{"compound": "WRu3Si2", "space_group": "No. 123", "system": "Va_W^0, 24-atom cell", "method": "DFT (PBEsol)", "N(E) within ~0.4 eV of EF [states/eV per atom]": 0.484}
{"compound": "Ti4CuAl5", "space_group": "No. 156", "system": "Zn_Al (site 4 of 5), 1 in 20", "method": "hybrid DFT (HSE06)", "N(E) within ~0.4 eV of EF [states/eV per atom]": 0.499}
{"compound": "Ti3Ir2CoIn2Al", "space_group": "Amm2", "method": "DFT (r2SCAN)", "N(E) within ~0.4 eV of EF [states/eV per atom]": 0.463, "spin polarization ratio near the Fermi energy [%]": 5.08, "maximum local spin moment [Bohr magnetons]": 0.705}
{"compound": "Sn2CdTe3", "space_group": "Fmmm", "method": "DFT-LDA", "N(E) within ~0.4 eV of EF [states/eV per atom]": 0.225}
{"compound": "TaIrCo4", "space_group": "No. 216", "method": "DFT (r2SCAN)", "N(E) within ~0.4 eV of EF [states/eV per atom]": 0.991, "spin polarization ratio near the Fermi energy [%]": -59.36, "maximum local spin moment [Bohr magnetons]": 1.914}
{"compound": "hexagonal Fe3Ge", "method": "rMS-RPBEl", "N(E) within ~0.4 eV of EF [states/eV per atom]": 0.601, "spin polarization ratio near the Fermi energy [%]": -13.54, "maximum local spin moment [Bohr magnetons]": 2.353, "observed": "ordered moment = 2 μB (hexagonal kagome, Mn3Sn type, for Fe)"}
{"compound": "SrRu2GeAs", "space_group": "No. 107", "method": "r2SCAN+rVV10", "N(E) within ~0.4 eV of EF [states/eV per atom]": 0.466}
{"compound": "LaYOs4", "space_group": "No. 216", "method": "r2SCAN+D3(BJ)-ATM+SOC", "N(E) within ~0.4 eV of EF [states/eV per atom]": 0.974}